First-principles data

SnGePI (Pmn2_1), two-dimensional (2D) nanosheet, layer count 1
functional: rev-vdW-DF2
enthalpy of formation: -0.26 eV/atom

Al4As3P (P-43m)
functional: GW (G0W0@PBE)
calculated band-gap energy: 1.91 eV

MgO, (001) surface plane, 12.6-Å-thick slab
functional: DFT-PBEsol
ionisation energy: 5.27 eV
observed: MgO (Fm-3m): ionisation energy 6.7 eV (MIES)

TaNbP2 (Cm)
functional: SevenNet-l3i5 (machine-learned potential)
enthalpy of formation: -0.97 eV/atom

HgTe, (110)-oriented film, ~12 Å thick
functional: DFT-PBE
CBM depth below vacuum: 4.27 eV

ZnCu2O3 (Pmmn)
functional: optB88-vdW
near-Fermi-level density of states (DOS, window half-width ≈ 0.4 eV): 0.361 states/eV per atom

B27 TiSi, (010) surface plane, 7.2-Å-thick slab
functional: WC
DOS at E_F: 0.585 states/eV per atom

Zr2NbN3 (P-3m1)
functional: DFT-PBEsol
near-Fermi-level density of states (DOS, window half-width ≈ 0.2 eV): 0.376 states/eV per atom

SnSiGe2S8 (C2)
functional: DFT-PBE
volume per atom: 25.7 Å³ per atom

SrAl2Si2 (P-3m1), (10-11) surface, 6.5 Å film
functional: PET-OMAD-S (machine-learned potential)
surface energy: 1.01 J/m2

InGaS3 (C2/m), (100) surface, 8.0 Å film
functional: hybrid DFT (HSE06)
calculated band-gap energy: 2.62 eV
observed: bulk InGaS3 (P61): band gap 2.73 eV (imaging spectroscopic ellipsometry)

SnSiC2 (P3m1), neutral Sn vacancy (site 2 of 3), 36-atom cell
functional: DFT-PBE
avg. 1NN radial relaxation around the defect (+ outward, − inward): -0.012 Å
largest atomic shift in the host crystal: 0.192 Å

CaLaAlO4 (I4mm)
functional: vdW-DF-C09
calculated smallest direct gap: 3.369 eV

HfNbCN (R3m), neutral Nb_Hf, 28-atom supercell
functional: DFT-PBEsol
near-Fermi-level density of states (DOS, window half-width ≈ 0.4 eV): 0.320 states/eV per atom

MgLaGa (P31m), neutral V_Mg, 27-atom supercell
functional: DFT-PBEsol
near-Fermi-level density of states (DOS, window half-width ≈ 0.4 eV): 0.588 states/eV per atom

Ca3Ag3Sb2As (P-62m)
functional: DFT-PBEsol
enthalpy of formation: -0.73 eV/atom

Mo2S3Se (P2_1/m), two-dimensional (2D) nanosheet, layer count 1
functional: optB88-vdW
remark: doubtful
CBM depth below vacuum: 4.63 eV

NaSnP (P6_3mc), (11-20) surface plane, 7.7-Å-thick slab
functional: PET-MAD-S 1.6 (machine-learned potential)
surface energy: 0.64 J/m2

Au2Cu (P-3m1), (0001) surface plane, 6.7-Å-thick slab
functional: PET-MAD-S 1.6 (machine-learned potential)
surface energy: 0.71 J/m2

BaCeO2F2 (R3m)
functional: DFT-PBE
remark: without LO-TO splitting
top zone-centre optical mode: 563 1/cm

CoC2N2S2 (C2/m)
functional: rev-vdW-DF2
volume per atom: 14.7 Å³ per atom
observed: volume 16.55 Å³/atom (2 K, diffraction)

CoWP (Pnma), (001) surface plane, 10.1-Å-thick slab
functional: r²SCAN+rVV10
workfunction: 4.44 eV

α-Sr2VO4, (001) surface plane, 19.2-Å-thick slab
functional: DFT (r2SCAN)
workfunction: 2.13 eV

HfTa3C4 (R-3m), under +3% of biaxial strain in the (111) plane
functional: DFT (r2SCAN)
near-Fermi-level density of states (DOS, window half-width ≈ 0.4 eV): 0.314 states/eV per atom

Pb6S5Se (P2/m), neutral Se_S (site 3 of 3), relative to the pure elements, supercell of 24 atoms
functional: rSCAN
remark: doubtful: it includes the strain energy of another functional's geometry
formation energy E_f: 0.00 eV

NaYS2 (R-3m), (11-20) surface plane, 3.9-Å-thick slab
functional: DFT-PBEsol
surface energy: 0.73 J/m2

InBPSb (P3m1)
functional: PET-MAD-S 1.6+D3(BJ) (machine-learned potential)
volume per atom: 21.4 Å³ per atom

HfSnSiGeO8 (I-4m2)
functional: MACE-MPA-0 (machine-learned potential)
elastic stiffness coefficient c44: 60.72 GPa
frequency of the highest optical mode at Γ in the computed cell: 939.1 1/cm
HfSnSi2O8–HfSnGe2O8 mixing energy (I-4m2 endmembers as reference): -5.298 meV atom⁻¹
polycrystalline Poisson's ratio ν (Hill average): 0.330
speed of sound (longitudinal, polycrystalline): 6.847 km/s
aggregate shear-wave velocity V_S: 3.446 km/s

ZrSiC2 (P3m1)
functional: SevenNet-l3i5 (machine-learned potential)
elastic stiffness coefficient c11: 263.1 GPa
elastic stiffness coefficient c12: 112.6 GPa
elastic stiffness coefficient c13: 95.02 GPa
elastic stiffness coefficient c33: 320.4 GPa
elastic stiffness coefficient c44: -1.55 GPa

WTiO4 (Imm2), (100) surface, 8.0 Å film
functional: DFT-PBE
ionisation energy: 3.65 eV

K2Pb3P (R-3m)
functional: WC
remark: doubtful: it includes the strain energy of another functional's geometry
enthalpy of formation: -0.13 eV/atom

Si2GeC (Pm)
functional: PET-MAD-S 1.6 (machine-learned potential)
volume per atom: 15.2 Å³ per atom